When C6H11F6N2P [P21/c] (at 2 GPa) is calculated with HSE06+D3(BJ), the theoretical bandgap energy is 6.13 eV.
We ran HSE06 hybrid DFT on Hf2PtSi2 [C2/m] and found that its theoretical bandgap energy is 0.00 eV.
We ran DFT (PBEsol) on CoCu6Al [P4/mmm] and found that its theoretical bandgap energy is 0.00 eV.
When CaZnCdTeO6 [R3] is calculated with HSE06 hybrid DFT, the formation enthalpy is -1.64 eV atom⁻¹.
When C7H7IN2S [P-1] (at 2 GPa) is calculated with rVV10, the volume per atom is 11.0 Å³/atom.
When orthorhombic PbO (at 1 GPa) is calculated with PET-OMAD-S+D3(BJ) (machine-learned potential), the volume per atom is 17.3 Å³/atom. Experimentally, PbO (Pbcm) at ambient pressure has a volume of 19.08 Å³/atom (diffraction).
We ran SOGGA on Hf4Zr2FeAs2 [Amm2] (-3% uniaxial strain along [010]) and found that its volume per atom is 18.0 Å³/atom.
When MgVSe2 [C2/m] is calculated with DFT-LDA, the magnetic moment per atom is 0.00 μB per atom.
When MgGaAlSe2TeS [P1] (P1 order with 100% unlike pairs) is calculated with PET-MAD-S 1.6 (machine-learned potential), the volume per atom is 26.4 Å³/atom.
When V4MnMo3 [P4/mmm] (P4/mmm order with 33% unlike pairs) is calculated with r2SCAN meta-GGA, the volume per atom is 13.7 Å³/atom.
When an ultrathin sheet of MgCl2 (+0.5% biaxial strain in its plane) is calculated with HSE06 hybrid DFT, the wavenumber of the lowest-lying optical phonon at the Brillouin zone centre (negative if imaginary) is 154.4 cm^-1.
We ran r2SCAN meta-GGA on BaZrPbO5 [C2/c] (-1% biaxial strain in the (100) plane) and found that its volume per atom is 16.5 Å³/atom.
When Li14P2N6O3 [P-3] (+1.2% biaxial strain in the (0001) plane) is calculated with HSE06@PBE, the theoretical direct gap E_g,dir is 5.312 eV.
We ran r2SCAN meta-GGA on AlB2-type NbB2 [P6/mmm] and found that its mean density of states in a window of roughly ±0.2 eV centred on E_F is 0.331 states/eV per atom, its mean magnitude of the group velocity on the Fermi surface is 8.520 10⁵ m/s, its G_VRH is 212.5 GPa, its E_Hill is 514.4 GPa, its single-crystal elastic constant C11 is 611.0 GPa and its single-crystal elastic constant C12 is 120.0 GPa. When NbB2 (P6/mmm) is measured, the Young's modulus is 630 GPa.
When Sc3FeO6 [Cmc21] is calculated with HSE06 hybrid DFT (remark: not the ground state), the photon energy at which the absorption coefficient reaches 10 μm⁻¹ is 4.865 eV, the R(589 nm) is 12.57 %, the n at 589 nm is 2.099, the k at 589 nm is 0.000, the n at 193 nm is 2.389 and the k at 193 nm is 0.651.
We ran r2SCAN meta-GGA on Ag10Au2In3Sn [Pmmm] and found that its formation enthalpy is -0.04 eV atom⁻¹.